Simulation summary

Crystal & Space group & Case & Method & Remark & Result & expt. \\
\hline
Co$_{3}$AlSi$_{3}$ & Ia$\bar{3}$d & - & r²SCAN & - & volume 11 Å³ per atom & - \\
Sc$_{5}$Ti$_{4}$N$_{7}$ & P$\bar{3}$m1 & - & r²SCAN & - & magnetic moment 0.0 μB per atom & - \\
GaAlO$_{3}$ & R3c & - & HSE & - & computed least direct gap 5.97 eV; computed band gap with spin-orbit coupling 5.88 eV & GaAlO3 (alloy, R-3c): band gap 6.45 eV (film, XPS energy-loss onset) \\
As$_{6}$S$_{5}$ & P1 & - & r2SCAN+rVV10 & - & energy above competing phases 22 meV/atom & - \\
orthorhombic CoSe2 & Pnnm & - & r2SCAN+rVV10 & - & shear modulus 55 GPa; Young's modulus 140 GPa & - \\
ZnMnO$_{2}$ & I4$_{1}$/amd & - & HSE & - & volume 10 Å³ per atom & - \\
Li$_{3}$Ag$_{2}$AuGa$_{4}$Al$_{2}$O$_{12}$ & Cmcm & - & r²SCAN & - & volume 10 Å³ per atom & - \\
Ti$_{6}$Al$_{2}$Ge$_{4}$C$_{3}$ & C2/c & - & r²SCAN & - & volume 15 Å³ per atom & - \\
KYbP$_{2}$O$_{7}$·2H$_{2}$O & P2$_{1}$/c & - & r²SCAN & - & volume 12 Å³ per atom & - \\
AlGe$_{8}$ & C2/m & - & r²SCAN & - & density 4.93 g/cm³; energy above competing phases 37 meV/atom; cohesive energy 3.81 eV/atom; states at Fermi level 0.03 per eV per atom & - \\
TiCoNi$_{13}$Zn$_{8}$GaAl$_{6}$ & Amm2 & - & r²SCAN & the magnetic order is undecided & largest atomic moment 1.30 μB; magnetisation 0.07 T; size of the spin polarisation at Fermi level 0.00 %; lead of parallel spins over the best other order 2 meV per magnetic atom & - \\
MgHf(BO3)2 & R-3 & - & r²SCAN & - & bulk modulus 151 GPa & - \\
Al$_{7}$As$_{3}$P$_{2}$S$_{3}$ & Pmc2$_{1}$ & - & r2SCAN+rVV10 & - & formation energy -0.8 eV per atom & - \\
CsTi$_{6}$InSnBi$_{4}$ & R3m & - & r2SCAN+rVV10 & - & volume 26 Å³ per atom & - \\
RaPdSi & P2$_{1}$/c & - & r²SCAN & - & magnetic moment 0.0 μB per atom & - \\
La$_{3}$BiO$_{6}$ & Ia$\bar{3}$ & - & HSEsol & - & formation energy -3.0 eV per atom & - \\
La4Cu2O4(SO4)Se2 & Ccce & - & r²SCAN & - & volume 16 Å³ per atom & - \\
bismuth oxyselenide & I4/mmm & - & r2SCAN+D4 & - & magnetic moment 0.0 μB per atom & - \\
Ca$_{3}$TaSi$_{2}$B$_{3}$O$_{14}$ & P321 & - & r²SCAN & - & volume 10 Å³ per atom & - \\
Rh$_{2}$Pd$_{2}$HgGa$_{3}$ & P4/mmm & - & r²SCAN & - & shear modulus 45 GPa; Young's modulus 122 GPa & - \\
CsY$_{2}$AsS$_{2}$ & P$\bar{3}$m1 & - & r²SCAN & - & computed band gap 1.0 eV & - \\
copper metavanadate & P$\bar{1}$ & - & r²SCAN & - & volume 14 Å³ per atom & - \\
NaNi2AlO6 & C2/m & (001) surface, no spin & r2SCAN+U+rVV10 & - & ionization energy 5.0 eV & - \\
ScSbF$_{8}$ & C2/m & - & r²SCAN & - & computed band gap 5.8 eV & - \\
(112) CaGd$_{2}$O$_{3}$ surface & I4/mmm & - & r²SCAN & - & surface energy 1.1 J/m² & - \\
Y$_{3}$Si$_{2}$ & R$\bar{3}$ & compare: mixture & RPBE against the same mixture relaxed again & - & energy in RPBE above the mixture of its competing phases 53 meV per atom & - \\
(001) Sc$_{5}$ZrN$_{4}$ surface & P2/m & - & r2SCAN+rVV10 & - & work function 4.6 eV & - \\
(101) Ni$_{2}$GaSi$_{2}$ surface & I4/mmm & nonmagnetic calculation & r²SCAN & perhaps lowered by a distortion & surface energy 0.5 J/m² & - \\
ZrSb2 & P4/nmm & - & r²SCAN & - & magnetic moment 0.0 μB per atom & - \\
BeAl$_{15}$Hf$_{7}$AsO$_{40}$ & P1 & - & r2SCAN0 & - & energy above competing phases 122 meV/atom & - \\
YZrGa4 & I-4m2 & (001) surface & RPBE & - & adsorption energy of N by RPBE -0.94 eV & - \\
Ca$_{2}$ZnAlO$_{3}$(PO$_{4}$) & P2$_{1}$ & (101) surface plane & r²SCAN & - & surface energy 0.9 J/m² & - \\